- alpha-titanium in P6<sub>3</sub>/mmc, no. 194, biaxially strained by -0.5% in the (0001) plane: GFN1-xTB (tight binding) energy relative to the unstrained cell 0.697 meV/atom, mean in-plane stress, positive in tension -1.385 GPa
- GeSiO<sub>4</sub> in Fmmm, no. 69, at 12 gigapascals: DFT-LDA electron effective mass 0.60 electron masses
- Hf<sub>2</sub>TiO<sub>6</sub> in P-3m1, no. 164: GGA-PBE computed smallest direct gap 1.993 eV
- LiFeNbO4 in Imma: DFT-LDA (remark: doubtful) density of states within about 0.4 eV of the Fermi level 0.376 states/eV per atom, spin polarisation near the Fermi level -75.05 %
- TiSTe in P-6m2, no. 187: PBE+D3(BJ) density 5.363 g/cm³, mean distance to the nearest neighbour 2.606 Å, lattice constant a 3.412 Å, lattice constant c 12.75 Å, mean distance from the Ti site to its 6 nearest neighbours 2.606 Å
- copper aluminum ditelluride in P3m1, no. 156, biaxially strained by -3% in the (0001) plane: GGA-PBEsol lattice constant a 4.107 Å, lattice constant c 7.093 Å, density 5.541 g/cm³, mean distance to the nearest neighbour 2.521 Å, shortest distance from Al to its first shell of neighbours 2.549 Å, longest distance from Al to its first shell of neighbours 2.679 Å; vs measured: unstrained CuAlTe2 (chalcopyrite, I-42d): density 5.5 g/cm³
- NdCr<sub>4</sub>P<sub>2</sub> in P4<sub>2</sub>/mnm, no. 136: GGA-PBE (remark: 4f levels left out) computed gap between filled and empty bands at the mesh's k-points, which can be wider than the band gap (0 if under 0.1 eV) 0.00 eV
- SnSi<sub>5</sub> in Imm2, no. 44: GGA-PBEsol shear modulus (Hill average) 51.92 GPa, Young's modulus (Hill average) 128.5 GPa
- Fe<sub>2</sub>Co<sub>3</sub>Ag<sub>3</sub> in P4mm, no. 99: GGA-PBEsol volume 13 Å³ per atom
- alpha-silicon nitride, biaxially strained by -2% in the (0001) plane: GGA-PBE lattice constant a 7.657 Å, lattice constant c 5.725 Å, density 3.206 g/cm³, mean distance to the nearest neighbour 1.725 Å, shortest distance from N to its first shell of neighbours 1.718 Å, longest distance from N to its first shell of neighbours 1.752 Å; vs measured: unstrained Si3N4 (α, P31c): a = 7.753, c = 5.618 Å (X-ray diffraction), density 3.184 g/cm³ (theoretical density from lattice constants)
- CuAu-ordered InGaSb2 in P-4m2: PW91 volume 33 Å³ per atom
- cubic perovskite calcium hafnate: r²SCAN computed smallest direct gap 4.644 eV
- InGaAl₄As₆ in C222, No. 21: HSE06@PBE computed smallest direct gap 1.932 eV
- GaAlPSb in Pmm2, no. 25: PET-OMat-S (machine-learned potential) shear modulus (Hill average) 35.59 GPa, Young's modulus (Hill average) 88.88 GPa, Poisson's ratio (Hill average) 0.249, Vickers hardness (empirical estimate) 5.374 GPa, longitudinal speed of sound in a polycrystal 5.091 km/s, transverse speed of sound in a polycrystal 2.944 km/s
- cubic barium stannate in Pm-3m, no. 221: GGA-PBEsol volume 14 Å³ per atom; vs measured: volume 13.87 Å³/atom (diffraction)
- KO<sub>3</sub>Cl phase II in R3m, no. 160: DFT-LDA elastic constant C33 25.59 GPa, elastic constant C44 19.25 GPa, Poisson's ratio (Hill average) 0.254, longitudinal speed of sound in a polycrystal 4.247 km/s, transverse speed of sound in a polycrystal 2.438 km/s, elastic Debye temperature 329.3 K
- GeSi15 in P3m1, +1.2% shear strain between [0001] and [11-20]: GGA-PBEsol (remark: doubtful: the gap is so narrow that the bands may be inverted) hole mass (harmonic mean over directions) 0.247 m_e
- HgZn<sub>2</sub>SeTe<sub>2</sub> in P3m1, no. 156: Stillinger-Weber (force field) bulk modulus 53 GPa
- zinc blende gallium nitride, biaxially strained by +2% in the (110) plane: rev-vdW-DF2 volume 12 Å³ per atom; vs measured: unstrained GaN (P63mc): volume 11.52 Å³/atom (diffraction)
- Ge<sub>2</sub>NBr in Pmn2<sub>1</sub>, no. 31, at the lattice parameters of Ge<sub>2</sub>NCl: rev-vdW-DF2 mean distance to the nearest neighbour 2.172 Å, mean distance from the Br site to its 2 nearest neighbours 2.649 Å
- PbTi<sub>2</sub>GeO<sub>6</sub> in P4mm, no. 99: rev-vdW-DF2 volume 13 Å³ per atom
- molybdenum disulfide, atomically thin sheet, uniaxial strain of +2% parallel to the shortest primitive vector, no Poisson relaxation: PBE+SOC ionization energy 5.9 eV
- MnP-type iron arsenide: SevenNet-0 (machine-learned potential) (remark: doubtful: it relaxed to a cell whose proportions differ from the given one's by over 8%) volume 13 Å³ per atom; vs measured: volume 13.82 Å³/atom (diffraction)
- KLaZr2O6 in I-42m, -3.6% biaxial strain in the (001) plane, other dimensions held: GGA-PBEsol hole mass (harmonic mean over directions) 1.195 m_e, energy relative to the unstrained cell 45.11 meV/atom, mean in-plane stress, positive in tension -15.48 GPa
- Ru3IrCo3 in P3m1: GGA-PBE density of states within about 0.4 eV of the Fermi level 1.118 states/eV per atom, spin polarisation near the Fermi level -13.49 %, largest spin moment on one atom 1.728 μB
- ZnIn2Se4 in I-4, +2% biaxial strain in the (001) plane: GGA-PBEsol (remark: doubtful: the pseudopotential, basis or grid may have caused an error) energy relative to the unstrained cell 4.456 meV/atom
- rhombohedral chromium tribromide, ε_[1-100] = -1%, uniaxial: rev-vdW-DF2 mean transverse strain 0.221 %
- cubic perovskite barium ruthenate: DFT-LDA (remark: doubtful) magnetic moment 0.0 μB per atom; vs measured: saturation moment per atom 0.16 μB (3C cubic perovskite)
- cubic SrTiO3 in Pm-3m: GGA-PBE volume 12 Å³ per atom; vs measured: volume 11.91 Å³/atom (diffraction)
- ZrCo<sub>6</sub>Ge<sub>6</sub> in P6/mmm, no. 191: DFT-LDA density of states within about 0.4 eV of the Fermi level 0.800 states/eV per atom
- Mg2Cd4ZnSe7 in R3m: GGA-PBE hole mass (harmonic mean over directions) 0.351 m_e
- TiGeO<sub>4</sub> in Cmmm, no. 65, at the lattice parameters of SnGeO<sub>4</sub>: GGA-PBE mean distance to the nearest neighbour 1.992 Å, mean distance from the Ti site to its 6 nearest neighbours 2.022 Å